crystal	space group	functional	ε(0)	measured
InVO4	Cmcm	DFT (r2SCAN)	9	-
La2MgGeO6	R-3	DFT (r2SCAN)	26	-
HfSnO4	Cmmm, no. 65	DFT (r2SCAN)	16	-
ordered Ba0.5Ca0.5O2	P-1, no. 2	DFT (r2SCAN)	12	-
ferroelectric orthorhombic hafnium(IV) oxide	-	DFT (r2SCAN)	22	HfO2 (orthorhombic ferroelectric, Pca21): static permittivity = 30 (approximate value, polycrystalline film)
tetragonal zircon bismuth vanadium tetraoxide	-	hybrid DFT (HSE06)	89	BiVO4 (monoclinic scheelite): static permittivity = 68 (ceramic, at microwave frequency)
double perovskite lanthanum magnesium titanate	-	r2SCAN+U	31	static permittivity = 29 (ceramic, microwave frequency)
BaSiO3	C2/c	DFT (r2SCAN)	8	BaSiO3 (P212121): static permittivity = 11.1 (polycrystal, 92.4% dense, Hakki-Coleman resonator)
silver orthovanadate	C2/c, no. 15	hybrid DFT (HSE06)	10	static permittivity = 13 (polycrystal, 92% dense, 298 K, AC impedance spectroscopy)
LaY7O12	C2/c, no. 15	hybrid DFT (HSE06)	14	-
Nd2O2(O2)	C2/m, no. 12	hybrid DFT (HSE06)	13	-
Ca2Fe7O11	C2/m, no. 12	r2SCAN, with HSE06's ε∞	36	-
olivine-type CaYGaO4	-	hybrid DFT (HSE06)	11	-
K2V3O8	P4bm, no. 100	r2SCAN, with HSE06's ε∞	8	-
hexagonal lanthanum sesquioxide	P-3m1, no. 164	hybrid DFT (HSE06)	26	static permittivity = 30 (approximate)
HfZr3O8	I-42m	hybrid DFT (HSE06)	56	-
ilmenite magnesium metastannate	-	DFT (r2SCAN)	10	MgSnO3 (phase not stated): static permittivity = 33 (ceramic, 293 K, at 1 MHz)
SrNi4O8	R-3m, no. 166	r2SCAN+U, with HSE06's ε∞	10	-
γ-tantalum oxide nitride	-	DFT (r2SCAN)	35	-
K2NiF4-type dibarium stannate	-	DFT (r2SCAN)	17	-
chromatite (calcium chromate(VI))	-	hybrid DFT (HSE06)	8	-
rutile tin(IV) oxide	P42/mnm, no. 136	DFT (r2SCAN)	11	static permittivity = 12.5